Calculated properties

revPBE run on CuSe₂ (copper diselenide) in Pnnm, No. 58, (100) surface plane, 5.1-Å-thick slab finished: density of states within about 0.2 eV of the Fermi energy = 0.603 states/eV per atom
PBE+D3 run on AlAs₃GaIn, (112̄0)-oriented film, about 8 Å thick, orientation given in the ordered crystal's axes, with antimony in place of the outermost arsenic finished: E_vac − E_CBM = 3.95 eV
PET-OMat-S (machine-learned potential) run on CMoSTi in P6̄m2, No. 187 finished: G_H = 103.1 GPa, Young's modulus E in the Hill approximation = 262.7 GPa, elastic stiffness c11 = 330.4 GPa, elastic stiffness c12 = 110.7 GPa, elastic stiffness c13 = 135.7 GPa, elastic stiffness c33 = 313.0 GPa
DFT-PBE run on CdNiSn₂, (101̄0)-oriented film, about 7 Å thick, orientation given in the ordered crystal's axes, with lead in place of the outermost tin finished: calculated energy gap = 0.00 eV
DFT (LDA) run on ordered Sc₀.₂₅In₀.₇₅N in P4̄3m, No. 215 finished: volume = 15.0 Å3/atom
PET-OMat-S (machine-learned potential) run on ordered Ge₀.₅Si₀.₅O₂ in P4̄2₁m, No. 113 finished: volume = 8.9 Å3/atom
DFT-r2SCAN run on alpha-germanium selenide, free-standing 2D crystal, 1 layer thick finished: ionisation energy = 4.61 eV; vs measured: GeSe (orthorhombic (GeS-type, Pnma)): ionisation energy 5.47 eV (photoemission)
DFT-PBE run on HfTiCSi in Pmc21, (010) surface, 4.8 Å film finished: density of states within about 0.2 eV of the Fermi energy = 0.857 states/eV per atom
DFT (LDA) run on Th2Se3S3 in Pm finished: calculated energy gap = 1.33 eV
DFT (LDA) run on PdSi₂Ti in P2₁/m, No. 11, (010) surface plane, 3.5-Å-thick slab finished: vacuum work function = 4.57 eV
DFT (LDA) run on NbS₄V in P6̄m2, No. 187, ruthenium substitutional on niobium, 1 in every 4 substituted finished: density of states within about 0.4 eV of the Fermi energy = 0.447 states/eV per atom, spin polarization around the Fermi energy = -12.28 %, net spin magnetisation per cell = 2.779 Bohr magnetons, largest atomic spin magnetic moment = 0.602 Bohr magnetons
DFT-PBEsol run on wolframite-type scandium niobate in P2/c, No. 13, neutral scandium-on-niobium antisite, supercell size: 24 atoms finished: mean outward relaxation of the nearest neighbours around the defect = 0.089 Å, maximum change in position of a host atom = 0.125 Å